At the rVV10 level, a nanosheet of PbGeSe₂Te (parallel bilayer, Se-on-Te stacking) shows a density of electronic states g(E) within roughly 0.2 eV on either side of the Fermi level of 0.719 states/eV per atom and a bilayer E_bind per unit area of 0.576 J m-2.
According to DFT-PBEsol, tetragonal In₂PAs (P-4m2, #115) has an a of 4.231 Å, a cell parameter along the c axis of 5.979 Å, a theoretical density of 5.206 g cm⁻³, an average nearest-neighbor distance of 2.576 Å and an As–neighbour distance averaged over the 4 closest atoms of 2.619 Å.
Measurements on ThNCl (P4/nmm) find a band gap of 3.79 eV (UV-vis diffuse reflectance). At the DFT (LDA) level, tetragonal ThNCl (P4/nmm, #129) shows a theoretical bandgap of 2.36 eV.
Measurements on CdAg (Pm-3m) find a volume of 18.46 Å³/atom (diffraction). According to DFT-PBE, trigonal CdAg (P-3m1, #164) (m/n superlattice, m = 2, n = 2) has a volume of 19.8 Å3/atom.
According to PET-OMAD-S+D3(BJ) (machine-learned potential), a nanosheet of In₂SeS (parallel bilayer, S-on-Se stacking) has a bilayer E_bind per unit area of 0.300 J m-2.
At the SevenNet-0 (machine-learned potential) level, MgCdO2 (P4/mmm) shows a ΔE_f of -1.76 eV atom⁻¹.
According to PBE+D3(BJ), a nanosheet of MnBi₂Te₄ (bilayer, 0° twist, Te over deeper-lying Te) has a highest spin magnetic moment among all atomic sites of 4.171 Bohr magnetons and a bilayer E_bind per unit area of 0.443 J m-2.
According to r2SCAN+D3(BJ), a nanosheet of InS (180°-twisted bilayer with S in the hollow position) has a valence band maximum below the vacuum level of 6.34 eV.
According to SevenNet-l3i5+D3(BJ) (machine-learned potential), monoclinic Hf₂SnSiO₈ (Pc, #7) (m/n superlattice, m = 2, n = 2) has a G_VRH of 96.30 GPa, an E_VRH of 250.1 GPa, a VRH Poisson's ratio of 0.299, an isotropic aggregate V_P of 6.567 km s⁻¹, an aggregate shear-wave velocity V_S of 3.518 km s⁻¹ and a Debye characteristic temperature from elastic data of 522.3 K.
According to DFT (LDA), hexagonal Ba₂Ag₂BiAs (P-6m2, #187) (m/n superlattice, m = 1, n = 1) has a theoretical bandgap of 0.00 eV.
At the PBE+D3 level, trigonal SnGeSe₄ (P-3m1, #164) (m/n superlattice, m = 1, n = 1) shows a theoretical bandgap of 0.00 eV.
According to SevenNet-l3i5 (machine-learned potential), orthorhombic CdZnO₂ (Pmc2₁, #26) has a volume of 14.6 Å3/atom.
According to PET-OMat-S (machine-learned potential), hexagonal PbGeC₂ (P6₃mc, #186) has a ΔE_f of 1.05 eV atom⁻¹.
At the DFT-r2SCAN level, monoclinic Sn₂S₃Te (C2, #5) (remark: doubtful) shows a directionally averaged hole effective mass (harmonic mean) of 1.184 m₀.
According to DFT (LDA), a nanosheet of FeBr₂ (bilayer, 180° twist, Br above subsurface Br) has a density of electronic states g(E) within roughly 0.2 eV on either side of the Fermi level of 1.081 states/eV per atom, a spin polarization P close to the Fermi level of -100 % and a highest spin magnetic moment among all atomic sites of 3.442 Bohr magnetons.
At the DFT-PBE level, orthorhombic Ba₃SrBi₂ (Immm, #71) shows a ΔE_f of -0.80 eV atom⁻¹.
At the PET-OMAD-S (machine-learned potential) level, monoclinic Ga₄P₂AsSb (Cm, #8) shows a G_VRH of 36.69 GPa and an E_VRH of 92.81 GPa.
Experiment gives Pb (Fm-3m) a = 4.939 Å (fcc, 293 K) and a density of 11.34 g/cm³ (cast). At the DFT-PBE level, fcc Pb shows an a of 5.051 Å, a theoretical density of 10.68 g cm⁻³, an average nearest-neighbor distance of 3.571 Å and a Pb–neighbour distance averaged over the 12 closest atoms of 3.571 Å.
At the DFT-PBEsol level, hexagonal Hf₂CN (P-6m2, #187) shows a density of electronic states g(E) within roughly 0.4 eV on either side of the Fermi level of 0.239 states/eV per atom.
According to rSCAN, a nanosheet of VS₂ (180°-twisted bilayer with S in the hollow position) has a theoretical bandgap of 0.00 eV.
According to DFT-PBE, orthorhombic ZrIn (Pnma, #62) has a density of electronic states g(E) within roughly 0.4 eV on either side of the Fermi level of 0.732 states/eV per atom.
According to DFT-PBEsol, rhombohedral Li₂TaNbO₆ (R3, #146) (m/n superlattice, m = 1, n = 1) has a directionally averaged hole effective mass (harmonic mean) of 2.056 m₀.
At the SCAN level, hexagonal TaMoSe₄ (P-6m2, #187) (remark: doubtful: it includes the strain energy of another functional's geometry) shows a ΔE_f of -0.76 eV atom⁻¹.
According to PBE+D2, a sheet of MoSe2 (two layers, parallel, Se over Se) has an EA of 3.90 eV.
According to MACE-MPA-0 (machine-learned potential), monoclinic TiNbRe₂ (C2/m, #12) has a ΔE_f of -0.25 eV atom⁻¹.
At the r2SCAN+rVV10 level, WGeSi (I4mm) shows a density of electronic states g(E) within roughly 0.4 eV on either side of the Fermi level of 0.146 states/eV per atom.
At the DFT-PBEsol level, hexagonal ZrTi (P-6m2, #187) (m/n superlattice, m = 1, n = 1) shows a theoretical density of 5.877 g cm⁻³, an average nearest-neighbor distance of 3.002 Å, an a of 3.057 Å, a cell parameter along the c axis of 4.857 Å, a Zr–neighbour distance averaged over the 12 closest atoms of 3.029 Å and a Ti–neighbour distance averaged over the 12 closest atoms of 3.029 Å.
According to HSE06@PBE, a nanosheet of InTe (parallel-stacked bilayer with Te in the hollow position) has a theoretical smallest valence-to-conduction band gap at the same k-point of 1.623 eV.
At the DFT-PBEsol level, VO₂(R) shows a density of electronic states g(E) within roughly 0.4 eV on either side of the Fermi level of 0.537 states/eV per atom, a spin polarization P close to the Fermi level of 71.40 % and a highest spin magnetic moment among all atomic sites of 1.015 Bohr magnetons.
At the DFT-PBE level, orthorhombic Y₂HfTiC₈ (Pmmm, #47) (m/n superlattice, m = 2, n = 2) shows a volume of 10.0 Å3/atom.
According to DFT-PBEsol, monoclinic TiWV₂O₈ (P2, #3) (m/n superlattice, m = 1, n = 1) has a density of electronic states g(E) within roughly 0.4 eV on either side of the Fermi level of 0.476 states/eV per atom, a spin polarization P close to the Fermi level of 69.92 % and a highest spin magnetic moment among all atomic sites of 1.605 Bohr magnetons.
At the DFT (LDA) level, rock-salt HgO (remark: doubtful: the average over energy may be far from the value at the Fermi level itself, and can even change the other way) shows a density of electronic states g(E) within roughly 0.4 eV on either side of the Fermi level of 0.193 states/eV per atom.